Within DFT-HSE06, hexagonal InGaO3 [P63/mmc] is found to have a calculated lowest direct bandgap of 3.54 eV, a calculated density of 6.73 g/cm3 and an energy relative to competing phases of 0 meV/atom. Measurements on InGaO3 (β-Ga2O3 type, C2/m) find a band gap of 3.3 eV (approximate).
Within r²SCAN+U, LiCoSbO4 [#157] is found to have a spin-spiral energy gain over the lowest collinear state of 0.0 meV per magnetic atom, a spin-spiral rotation angle per unit length of 0 ° per nm and an angle away from parallel or antiparallel alignment for the spiral's nearest rotating spins of 0.00 deg.
TiMn2As [#63] was studied in DFT-r2SCAN, where its calculated density equals 6.79 g/cm3, its energy relative to competing phases equals 33 meV/atom, its cohesive energy E_c equals 4.04 eV per atom and its density of states at the Fermi level equals 0.62 per eV per atom.
HfGeO4 [I41/a] was studied in DFT-r2SCAN, where its calculated density equals 8.44 g/cm3, its energy relative to competing phases equals -18 meV/atom and its cohesive energy E_c equals 6.43 eV per atom.
Within DFT-r2SCAN, Sr2InOsO6 [P21/c] is found to have a calculated density of 7.28 g/cm3, an energy relative to competing phases of -38 meV/atom and a cohesive energy E_c of 5.35 eV per atom.
Within r²SCAN+D4, (N3S4)(HSO4) [#1] is found to have a heat of formation of -0.33 eV per atom.
Within DFT-HSE06, BiTeBr [P3m1] is found to have a calculated VBM–CBM gap of 1.71 eV. Experiment gives BiTeBr (P3m1) a band gap of 0.62 eV.
PbF4 [P-1] was studied in DFT-PBE, where its cell volume per atom equals 24.5 Å³/atom. Measurements on PbF4 (I4/mmm) find a volume of 14.48 Å³/atom (diffraction).
Within r²SCAN+rVV10, Hf6Zr2B3Te6 [#166] is found to have a cell volume per atom of 20.9 Å³/atom.
Within r²SCAN+U+rVV10, Mn2O3 [C2/c] is found to have a calculated lowest direct bandgap of 1.12 eV. Measurements on Mn2O3 (ζ, perovskite, P-1) find a band gap of 0.45 eV (direct).
Na2La2Sb2O [I4/mmm] was studied in r²SCAN+rVV10, where its calculated lowest direct bandgap equals 0.15 eV.
LiTiTe2 [#164] was studied in DFT-PBE, where its cell volume per atom equals 23.6 Å³/atom.
Lu2BeSe4 [Fd-3m] was studied in r²SCAN+rVV10, where its heat of formation equals -1.67 eV per atom.
Within DFT-r2SCAN, TaVCo [Cmcm] is found to have a modulus of rigidity of 98 GPa and an elastic modulus (E) of 257 GPa.
Al2AsP [Pmc21] was studied in HSEsol, where its magnetic moment equals 0.00 μ_B/atom.
bismuth selenide (Bi2Se3) [#71] was studied in r²SCAN+rVV10, where its cell volume per atom equals 30.4 Å³/atom. When Bi2Se3 (R-3m) is measured, the volume is 28.38 Å³/atom (diffraction).